Computed values

rhombohedral germanium(II) telluride by r²SCAN+D4 => average volume per atom 28.0 Å³ per atom; vs measured: GeTe (Fm-3m): volume 27.16 Å³/atom (diffraction)
orthorhombic Sc$_2$Pd$_3$ (space group Cmcm) by DFT-r2SCAN => r2SCAN work of adhesion to Cu(111) 2.35 J m-2, adhesion-to-cohesion ratio for contact with copper (111) at the r²SCAN level 0.748